Calculated properties

At the DFT (PBE) level, neutral antisite Zr on the Ti sublattice (Zr_Ti) in ordered Zr0.5Ti0.5C (P4/mmm, tetragonal) (32 atoms per supercell, pure elements as reference) shows a formation energy of -0.27 eV.
According to PBE+D3(BJ), ordered Cd0.25Zn0.75S0.75Se0.25 (Cm, monoclinic) (remark: doubtful: it includes the strain energy of another functional's geometry) has a formation energy of -0.80 eV/atom.
At the DFT (PBE) level, W replacing Mo (W_Mo) (site 2 of 2) in MoN (molybdenum nitride) (P63/mmc, hexagonal) (1 of 16 replaced) shows a density of states within about 0.4 eV of the Fermi level of 0.442 states/eV per atom.
According to DFT (r2SCAN), the (100) surface of intermetallic LiLaBi2 (P4/nmm, tetragonal) (film 9.1 angstroms in thickness) has a density of states within about 0.2 eV of the Fermi level of 0.388 states/eV per atom.
According to r²SCAN+rVV10, the (11-20) surface of delafossite CuYO2 (R-3m, rhombohedral) (film 3.5 angstroms in thickness) has an ionization energy of 4.91 eV.
According to DFT-LDA, CeFe2Si2 (I4/mmm) has a volume of 14.5 Å³/atom.
According to r²SCAN+D3(BJ), a sheet of tetradymite-type Bi2Te2Se (R-3m) (1 layer) has a mean distance to the nearest neighbour of 3.050 Å, a height between the outermost atoms of 7.241 Å and a lattice constant a of 4.290 Å.
At the PET-OMAD-S (machine-learned potential) level, GeO2 (I41/amd, tetragonal) shows a volume of 10.5 Å³/atom. When GeO2 (P42/mnm) is measured, the volume is 9.23 Å³/atom (diffraction).
According to PET-OMat-S (machine-learned potential), ordered HgS0.2Te0.8 (R3m, rhombohedral) has an elastic constant C44 of 12.20 GPa and a Poisson's ratio (Hill average) of 0.324.
At the DFT (PBE) level, Hf2NbZr3Zn6 (Cmm2) shows a density of states within about 0.4 eV of the Fermi level of 0.689 states/eV per atom and an energy of mixing from HfZrZn2 and NbZrZn2 in the P4mm structure of 0.613 meV/atom.
At the DFT (r2SCAN) level, ordered Zr0.25Ti0.75N (C2/m, monoclinic) shows a density of states within about 0.4 eV of the Fermi level of 0.395 states/eV per atom.
At the DFT (PBEsol) level, intermetallic Fe3Co (Cmmm, orthorhombic) shows a net magnetic moment of 2.22 μB/atom. Experiment gives Fe3Co (phase not stated) a saturation moment per atom of 2.5 μB (approximate peak value of Fe-Co alloys near this composition).
According to DFT-LDA, the (110) surface of ScGe (scandium germanide) (Cmcm, orthorhombic) (film 11.1 angstroms in thickness) (remark: doubtful: it includes the strain energy of another functional's geometry) has a surface energy of 1.97 J/m2.
At the DFT (PBE) level, the (100) surface of ordered Zr0.4Ti0.6N (C2/m, monoclinic) (film 4.5 angstroms in thickness) shows a surface energy of 2.64 J/m2.
At the DFT (PBE) level, the (11-20) surface of Hg4ZnS5 (R3m) (4.2 Å film) shows an ionization energy of 5.73 eV.
At the DFT (PBEsol) level, the (10-11) surface of Fe2O3 (R-3c) (7.8 Å film) shows a density of states within about 0.2 eV of the Fermi level of 0.650 states/eV per atom, a spin polarisation near the Fermi level of -56.66 % and a largest spin moment on one atom of 2.589 μB.